{"formula": "Pb2AlNbO6", "sg": "Fm-3m, no. 225", "xc": "N12-SX", "atomic volume [Å³/atom]": 12}
{"formula": "KTaF6", "sg": "R-3, no. 148", "xc": "PET-MAD-S 1.6+D3(BJ) (machine-learned potential)", "atomic volume [Å³/atom]": 23}
{"formula": "AuInSn2", "sg": "P4mm, no. 99", "xc": "LDA", "electronic DOS in a window of about ±0.2 eV centered on the Fermi energy [states/eV per atom]": 0.429, "mean Fermi speed [10⁵ m/s]": 8.971}
{"formula": "MgBe4S2Se3", "sg": "Imm2", "xc": "PBEsol", "ε_s": 8}
{"formula": "Ag2CdTiTe4", "sg": "I-42m, no. 121", "xc": "PET-OMat-S (machine-learned potential)", "atomic volume [Å³/atom]": 33}
{"formula": "tetradymite (Bi2Te2S)", "sg": "R-3m", "case": "-2% uniaxial strain along [11-20]", "xc": "LDA", "remark": "without LO-TO splitting", "highest-frequency Γ mode without LO–TO splitting [cm^-1]": 200}
{"formula": "Pt2AlGe", "sg": "Pmc21, no. 26", "xc": "LDA", "remark": "doubtful: it includes the strain energy of another functional's geometry", "formation energy [eV/atom]": -0.8}
{"formula": "Ga5Al2SbAs6", "sg": "R3m, no. 160", "case": "+3% axial strain along [11-20] at fixed cross-section", "xc": "HISS+SOC", "calculated minimum vertical band gap [eV]": 0.580, "elastic strain energy [meV atom⁻¹]": 9.550, "uniaxial stress (tension positive) [GPa]": 4.254}
{"formula": "ZnTlF3", "sg": "Pm-3m", "xc": "r2SCAN", "atomic volume [Å³/atom]": 14}
{"formula": "Fe3GaAl2", "sg": "P4/mmm", "case": "-1.2% biaxial strain in the (001) plane", "xc": "PBEsol", "remark": "doubtful", "avg. in-plane stress (+ = tension) [GPa]": -3.150}
{"formula": "SnGe3S4", "sg": "Pm, no. 6", "xc": "GW (G0W0 from HSE06)", "calculated minimum vertical band gap [eV]": 1.925, "expt.": "Ge0.75Sn0.25S (Pnma): smallest direct gap = 1.43 eV (nanostructure, diffuse reflectance)"}
{"formula": "ferroelectric LiNbO3", "sg": "R3c, no. 161", "case": "(11-20) biaxial strain, ε = +0.5%", "xc": "r2SCAN", "calculated minimum vertical band gap [eV]": 4.035, "expt.": "unstrained LiNbO3 (R3c): smallest direct gap = 4.0 eV (single crystal, 298 K, direct transition)"}
{"formula": "ScPt5Si", "sg": "P4/mmm", "xc": "HSE06", "electronic DOS in a window of about ±0.2 eV centered on the Fermi energy [states/eV per atom]": 0.229}
{"formula": "YbAg2Si2", "sg": "Fmmm", "xc": "r2SCAN-L", "atomic volume [Å³/atom]": 19}
{"formula": "In2PSb", "sg": "C2/m", "xc": "PBEsol", "mean bond length between the In site and its 3 nearest neighbours [angstrom]": 2.730}
{"formula": "W2TaMo3", "sg": "Cmm2, no. 35", "xc": "HSE06", "remark": "doubtful: it includes the strain energy of another functional's geometry", "formation energy [eV/atom]": 0.0}
{"formula": "SiGeO4", "sg": "Cc", "case": "+1.6% biaxial strain in the (001) plane", "xc": "r2SCAN0", "calculated energy gap [eV]": 7.8}
{"formula": "Mn2AgAl3", "sg": "P4/mmm, no. 123", "xc": "PBEsol", "total magnetic moment per atom [μ_B/atom]": 0.7}
{"formula": "InTiZnGa", "sg": "Pmmm, no. 47", "xc": "PBEsol+DMFT", "highest long-lived on-site d-electron moment in the paramagnetic (PM) phase [μB]": 0.123, "largest unscreened (instantaneous) d-shell local moment [μB]": 1.685, "effective mass enhancement": 1.160}
{"formula": "ScPdIn2", "sg": "P4/mmm, no. 123", "xc": "r2SCAN", "bulk resistivity at room temperature [μΩ-cm]": 24}
{"formula": "TiNbAu", "sg": "P4/nmm, no. 129", "case": "at a pressure of 8 GPa", "xc": "HSE06", "lowest optical phonon frequency at Γ (imaginary shown as negative) [cm^-1]": 92.54}
{"formula": "CsRbNaIrCl6", "sg": "F-43m", "xc": "PBEsol", "average high-frequency dielectric constant": 3.287, "mean long-wavelength refractive index": 1.813, "birefringence (n_e − n_o)": 0.000}
{"formula": "CaHOI", "sg": "P63mc, no. 186", "case": "at a pressure of 1.5 GPa", "xc": "HSE06", "calculated minimum vertical band gap [eV]": 4.491}
{"formula": "CaMgBiH", "sg": "P4/nmm, no. 129", "xc": "HSE06", "atomic volume [Å³/atom]": 22}